PdF4 (I41md) by r2SCAN => volume 13 Å3/atom; vs lab value: PdF4 (Fdd2): volume 12.57 Å³/atom (diffraction)
Ba3La2Sb2Se3 (R3m) by HSE06 => volume 36 Å3/atom
dipotassium chromate (K2CrO4) (C2/m) by r2SCAN => volume 17 Å3/atom; vs lab value: K2CrO4 (Pnma): volume 16.84 Å³/atom (diffraction)
NbAu2 (P6/mmm) by r2SCAN => volume 17 Å3/atom; vs lab value: volume 16.89 Å³/atom (diffraction)
RbGa25Ge23Te24 (R3) by r2SCAN+rVV10 => volume 31 Å3/atom
BeBC (P-3m1) by r2SCAN => volume 7 Å3/atom
molybdenum dioxydifluoride (MoO2F2) (Fmm2) by r2SCAN+rVV10 => volume 13 Å3/atom
Cs2SnBiAs (Ima2) by r2SCAN => volume 46 Å3/atom
AuIrF8 (P2/m) by PBE => volume 16 Å3/atom
Li4AuAs2 (C2/m) by r2SCAN => volume 16 Å3/atom
CsAcMo2O8 (P-3m1) by HSE06 => volume 24 Å3/atom
RbCu2I3 (Cmcm) by HSEsol => volume 33 Å3/atom
hexagonal barium difluoride by PBE0 => volume 17 Å3/atom; vs lab value: BaF2 (Fm-3m): volume 19.86 Å³/atom (diffraction)
Ca2CuZn2P3 (P63/mmc) by HSE06 => volume 19 Å3/atom; vs lab value: volume 19.04 Å³/atom (diffraction)
uranium tetraboride (UB4) (P4/mbm) by PBE => volume 10 Å3/atom; vs lab value: volume 9.97 Å³/atom (diffraction)
Zr4NiBi2 (I4/mcm) by PBE => volume 23 Å3/atom
K3AlTe3 (P21/c) by r2SCAN+rVV10 => volume 37 Å3/atom
Nb2IrAl3 (P63/mmc) by r2SCAN => volume 15 Å3/atom
RuRh8 (I4/mmm) by r2SCAN => volume 14 Å3/atom
thallium indium selenide (TlInSe2) (I4/mcm) by HSE06+D3 => volume 27 Å3/atom; vs lab value: volume 27.77 Å³/atom (diffraction)
MnIrSi (Pnma) by r2SCAN => volume 14 Å3/atom
HoSiS3 (R-3) by r2SCAN+rVV10 => volume 23 Å3/atom
TaV2 (P63/mmc) by PBE => volume 15 Å3/atom; vs lab value: TaV2 (Fd-3m): volume 15.29 Å³/atom (diffraction)
Cs2RhH5 (P42nm) by r2SCAN => volume 23 Å3/atom